DFT results

Lu4Ir2AgAuC2 (I4/mmm) by r2SCAN → crystallographic density D_x 13.01 g/cm^3, nearest-neighbor distance averaged over all atoms 2.355 Å, unit-cell parameter a 6.857 Å, c 7.673 Å, mean distance d_avg of the 2 nearest atoms from the Lu site 2.424 Å
GaBNAs (P-6m2), +0.5% biaxial strain in the (0001) plane by B3PW91 → calculated band-gap energy 0.9 eV
HgPbSSe (P6_3mc) by PBEsol (remark: without LO-TO splitting) → ω_max(Γ) 199 cm-1
Ba2NiZn (R3m) by PET-OMat-S (machine-learned potential) → atomic volume 36 A^3/atom
MnFeIr6Al4 (C2/m) by HSE06 → net magnetic moment μ 0.8 Bohr magnetons per atom
titanium silicide (Ti2Si) (P-62m) by LDA → atomic volume 15 A^3/atom
Pt3Pd3Ge2Si (P-6) by HSE06 → calculated band-gap energy 0.0 eV
intermetallic ZnInSn (P4/nmm) by PET-OMAD-S (machine-learned potential) (remark: without LO-TO splitting) → ω_max(Γ) 151 cm-1
Mg2Cd4Se3STe2 (P1) by r2SCAN → formation enthalpy -0.9 eV atom⁻¹
intermetallic Mg5PdSn (P4/mmm) by r2SCAN → formation enthalpy -0.3 eV atom⁻¹
scheelite-type zirconium germanate, (001) in-plane biaxial strain of +0.75% by HSE06 → unit-cell parameter a 4.898 Å, c 10.49 Å, crystallographic density D_x 6.015 g/cm^3, nearest-neighbor distance averaged over all atoms 1.837 Å, shortest O–neighbor distance in the first coordination shell 1.773 Å, maximum first-shell O–neighbour separation r_max 1.773 Å; vs experimental value: unstrained ZrGeO4 (I41/a): a = 4.866, c = 10.55 Å (diffraction)
AcScTeO6 (P312), +2% uniaxial deformation along [0001] by PBEsol+D3(BJ) (remark: without LO-TO splitting) → ω_max(Γ) 679 cm-1